First-principles data

lithiophilite (LiMnPO<sub>4</sub>) by HSEsol → static ε<sub>r</sub> 9.2
c-BP by GGA-PBEsol → static ε<sub>r</sub> 9.4; vs lab value: static permittivity 11 (zincblende, 300 K)
Sr(N<sub>3</sub>)<sub>2</sub> (space group Fddd) by HSEsol → static ε<sub>r</sub> 6.3; vs lab value: static permittivity 8.3
orthorhombic CuGeO<sub>3</sub> (space group Pmma) by HSE06+D3 → static ε<sub>r</sub> 6.6
BaHo<sub>2</sub>CuO<sub>5</sub> (space group Pnma) by LDA → static ε<sub>r</sub> 21.0; vs lab value: static permittivity 15.3 (ceramic, microwave frequency)
LiNb<sub>3</sub>O<sub>8</sub> (space group P2<sub>1</sub>/c) by GGA-PBE → static ε<sub>r</sub> 38.1; vs lab value: static permittivity 34 (ceramic, at microwave frequency)
CaSi<sub>2</sub>B<sub>2</sub>O<sub>8</sub> (space group Pnma) by HSEsol → static ε<sub>r</sub> 6.9; vs lab value: static permittivity 6.74 (by parallel-plate capacitance, on a single crystal)
thortveitite-type Mn<sub>2</sub>P<sub>2</sub>O<sub>7</sub> by r²SCAN+D3, with HSE06's ε∞ (remark: D3 may have made this false) → static ε<sub>r</sub> 9.1; vs lab value: static permittivity 7.34 (ceramic, microwave frequency)
phenakite (Be<sub>2</sub>SiO<sub>4</sub>) by BLYP → static ε<sub>r</sub> 6.3; vs lab value: static permittivity 6.21 (phenacite, single crystal, at 1 MHz, average over directions, two-terminal with edge corrections)
cubic BaSnO3 (space group Pm-3m) by GGA-PBE → static ε<sub>r</sub> 24.6; vs lab value: static permittivity 20 (perovskite, ceramic, 293 K, at 1 MHz)
Y3Fe5O12 (space group Ia-3d) by revPBE → static ε<sub>r</sub> 29.5; vs lab value: static permittivity 15 (garnet, commercial microwave garnet)
Ba3MgSb2O9 (space group P63/mmc) by revPBE+D3 → static ε<sub>r</sub> 19.8; vs lab value: static permittivity 21.5 (ceramic, at 5.1 GHz)
BaTi<sub>5</sub>O<sub>11</sub> (space group P2<sub>1</sub>/c) by HSE06+D3 → static ε<sub>r</sub> 40.0; vs lab value: static permittivity 42 (ceramic, microwave frequency, sintered at 1120 C)
B1 NaF by HSE06 → static ε<sub>r</sub> 5.2; vs lab value: static permittivity 4.92 (NaCl structure, 200 K)
ZrSiO<sub>4</sub> (space group I4<sub>1</sub>/amd) by r²SCAN → static ε<sub>r</sub> 12.3; vs lab value: static permittivity 12 (zircon, 293 K)
double perovskite Ba<sub>2</sub>GdNbO<sub>6</sub> (space group I4/m) by LDA → static ε<sub>r</sub> 45.0; vs lab value: static permittivity 40 (Hakki-Coleman resonator)
antiferroelectric orthorhombic PbHfO<sub>3</sub> by r²SCAN → static ε<sub>r</sub> 96.5; vs lab value: static permittivity 120 (powder, dielectric measurement at room temperature)
ZnTe by r²SCAN+rVV10 → static ε<sub>r</sub> 10.2; vs lab value: static permittivity 10.4 (cubic, 300 K)
rock-salt KBr (space group Fm-3m) by revPBE → static ε<sub>r</sub> 6.7; vs lab value: static permittivity 4.78 (NaCl structure)
wurtzite BeO by revPBE+D3 → static ε<sub>r</sub> 7.0; vs lab value: static permittivity 6.4 (298 K, at 10 GHz)
CaTa<sub>2</sub>O<sub>6</sub> (space group Pnma) by r²SCAN → static ε<sub>r</sub> 36.0; vs lab value: CaTa2O6 (phase not stated): static permittivity 21.2 (ceramic, microwave frequency)
low-BaSi<sub>2</sub>O<sub>5</sub> by B3LYP → static ε<sub>r</sub> 8.2; vs lab value: static permittivity 6.7 (polycrystal, 92% dense, Hakki-Coleman resonator)
rhombohedral PrAlO<sub>3</sub> by HSE06 → static ε<sub>r</sub> 23.5; vs lab value: static permittivity 25 (approximate)
scheelite-type NaIO4 (space group I41/a) by r²SCAN+D4 → static ε<sub>r</sub> 8.1; vs lab value: static permittivity 6.3 (scheelite structure, polycrystal, 298 K)